## GaSi2GeC3N (Pm)
AFQMC results
cohesive energy: 5.776 eV/atom

## MgMoO4 (Cmcm), neutral vacancy on the molybdenum sublattice, 36-atom host supercell
DFT-r2SCAN results
calculated widest gap near the Fermi level: 1.897 eV
calculated gap between filled and empty levels: 1.897 eV
experiment: MgMoO4 (C2/m): optical gap = 4.97 eV (the energy at which the edge's Urbach tails converge, from 100 to 500 K, by optical absorption, on a single crystal)

## rock-salt NZr, (001) slab, t_film = 9.1 Å
AM05 results
surface energy: 1.7 J/m²

## AlMo4TiW2 (R-3m), neutral tungsten on the titanium site, 32-atom cell, chemical potentials of the pure elements
DFT-PBEsol results
formation energy: 0.3 eV

## In3GaAl2N3AsP2 (P1)
DFT-PBEsol results
calculated band gap: 0.0 eV

## Ag3AsSe4 (P-43m), neutral silver on the selenium site, 32-atom cell, chemical potentials of the pure elements
DFT-r2SCAN results
formation energy: 1.0 eV

## Ca2GaGeAs (P21/m), (010) surface, 8.3 Å film
DFT-r2SCAN results
mean distance to the nearest neighbour: 2.613 Å
distance between the film's outermost nuclei: 6.636 Å
shortest distance between two atoms: 2.427 Å

## Cu2GaPdSc4 (R-3m), (10-10) slab, t_film = 4.0 Å
DFT-HSE06 results
work function: 3.2 eV